Calculated properties

Q: What does r2SCAN+rVV10 give for RaSrAt4 (P2_1/m)?
A: The formation energy is -1.7 eV atom⁻¹.

Task: estimate the r2SCAN+U result for CuCoF6 (P2/c).
Answer: formation energy -1.9 eV atom⁻¹

Task: estimate the r2SCAN meta-GGA result for scandium carbodiimide (C2/m).
Answer: formation energy -0.9 eV atom⁻¹

Task: estimate the r2SCAN+rVV10 result for Ba3Au2O6 (C2/m) (spin-paired calculation).
Answer: formation energy -1.9 eV atom⁻¹

Q: What does r2SCAN+U give for Cr2VO7 (P21)?
A: The formation energy is -2.0 eV atom⁻¹.

Task: estimate the r2SCAN meta-GGA result for MoSi2-type FeAl2 (I4/mmm).
Answer: formation energy -0.3 eV atom⁻¹
As measured, FeAl2 (P-1) has a formation enthalpy of -81.59 kJ/mol (298 K).

Task: estimate the GGA-PBEsol result for BaNb2(CN)8 (P422).
Answer: formation energy 0.3 eV atom⁻¹

Task: estimate the r2SCAN+U+rVV10 result for vanadium oxydifluoride (Cc).
Answer: formation energy -2.8 eV atom⁻¹

Q: What does r2SCAN meta-GGA give for AuAl (P2_13)?
A: The formation energy is -0.3 eV atom⁻¹.
In the lab, AuAl (phase not stated) shows a formation enthalpy of -77.4 kJ/mol (assumed ordered).

Q: What does r2SCAN+rVV10 give for FeNbTe2 (P3m1)?
A: The formation energy is -0.3 eV atom⁻¹.

Task: estimate the GGA-PBE result for Ni3O2(PO4) (P-3m1).
Answer: formation energy -1.1 eV atom⁻¹

Q: What does r2SCAN meta-GGA give for RbWTe3 (P6_3/mmc)?
A: The formation energy is -0.3 eV atom⁻¹.

Q: What does r2SCAN+rVV10 give for Tl2ZnBr4 (Fd-3m)?
A: The formation energy is -0.9 eV atom⁻¹.

Task: estimate the GGA-PBE result for barium manganese arsenide (I4/mmm).
Answer: formation energy -0.7 eV atom⁻¹

Q: What does r2SCAN+rVV10 give for CsInTe2 (C2/c)?
A: The formation energy is -0.9 eV atom⁻¹.

Task: estimate the r2SCAN+rVV10 result for CuHgSbTeSe2 (Cmc2_1).
Answer: formation energy -0.1 eV atom⁻¹

Task: estimate the r2SCAN meta-GGA result for Li2PbGeS4 (I-42m).
Answer: formation energy -1.0 eV atom⁻¹

Q: What does r2SCAN meta-GGA give for CsNaTe (P4/nmm)?
A: The formation energy is -1.2 eV atom⁻¹.

Task: estimate the HSE06 hybrid DFT result for Ra2ThO4 (P2_1/c).
Answer: formation energy -3.1 eV atom⁻¹

Task: estimate the r2SCAN+rVV10 result for LiAgAl2Te4 (I-42m).
Answer: formation energy -0.6 eV atom⁻¹

Task: estimate the r2SCAN+rVV10 result for Mg11Bi8 (P-3m1).
Answer: formation energy -0.2 eV atom⁻¹

Task: estimate the HSE06 hybrid DFT result for CsHgSF (P-1).
Answer: formation energy -1.4 eV atom⁻¹

Task: estimate the r2SCAN+U result for Fe3Al2Si3O12 (Cc).
Answer: formation energy -2.7 eV atom⁻¹
Measurements on Fe3Al2Si3O12 (almandine, Ia-3d) find a formation enthalpy of -5263.6 kJ/mol (298.15 K).

Task: estimate the r2SCAN+U+rVV10 result for Mn4NBr5 (C2/m).
Answer: formation energy -1.0 eV atom⁻¹

Task: estimate the r2SCAN meta-GGA result for antimony trisulfide (Cm).
Answer: formation energy -0.3 eV atom⁻¹
In the lab, Sb2S3 (Pnma) shows a formation enthalpy of -129.7 kJ/mol, or -0.2689 eV/atom (powder, 298 K, direct synthesis calorimetry).

Q: What does GGA-PBE give for barium yttrium oxide (Cmcm)?
A: The formation energy is -3.3 eV atom⁻¹.

Task: estimate the r2SCAN+U result for FeAlO(PO4) (P2_1/c).
Answer: formation energy -2.6 eV atom⁻¹

Task: estimate the r2SCAN+rVV10 result for Be2(BO3)Br (C2).
Answer: formation energy -2.5 eV atom⁻¹

Q: What does r2SCAN meta-GGA give for LiCaH3 (Pnma)?
A: The formation energy is -0.6 eV atom⁻¹.

Task: estimate the r2SCAN meta-GGA result for ScAuBe (P6_3/mmc) (spin-paired calculation).
Answer: formation energy -0.6 eV atom⁻¹

Task: estimate the r2SCAN meta-GGA result for ScPt2Zn (Fm-3m).
Answer: formation energy -1.0 eV atom⁻¹

Q: What does GGA-PBE give for Li11Sn3 (Immm)?
A: The formation energy is -0.3 eV atom⁻¹.